Simulation summary

| Formula | Space group | Case | experiment | Functional | Volume [Å³/atom] |
|---|---|---|---|---|---|
| Zr2S2SeTe | P3m1 | - | - | r2SCAN+rVV10 | 25 |
| bcc Ta | - | -0.5% isotropic strain within the (111) plane | unstrained Ta (Im-3m): volume = 18.06 Å³/atom (diffraction) | r2SCAN | 18 |
| cubic InCu4Ca | F-43m | +1.5% uniaxial strain parallel to [001] | - | HSE03 | 16 |
| tetragonal Co2CsP2 | I4/mmm | - | - | GAM | 20 |
| Ba3PtAu2As3 | R32 | - | - | r2SCAN | 27 |
| monoclinic InCuSSe | Cc | - | - | LDA | 22 |
| rhombohedral Ga3RuMg2 | R-3m | -1% isotropic strain within the (0001) plane | - | r2SCAN | 16 |
| monoclinic AlBN2 | Cm | +1% isotropic strain within the (100) plane | - | rev-vdW-DF2 | 9 |
| Zn6SeS5 | P31m | - | - | PBEsol | 20 |
| monoclinic Li2SrGeS2Se2 | C2 | +2% isotropic strain within the (001) plane | - | PBEsol | 23 |
| InGa3Al4As8 | R3m | - | - | HISS | 23 |
| K2SCl6 | Fm-3m | - | - | HSE06 | 27 |
| Sr2Cu2In | Immm | - | - | r2SCAN | 26 |
| orthorhombic SnZn2Cs4Si | Amm2 | - | - | LDA | 37 |
| orthorhombic Cu2SiSeTe2 | Cmc21 | - | - | PBEsol | 24 |
| hexagonal SnAlBa | P-6m2 | - | - | PET-OMat-S (machine-learned potential) | 33 |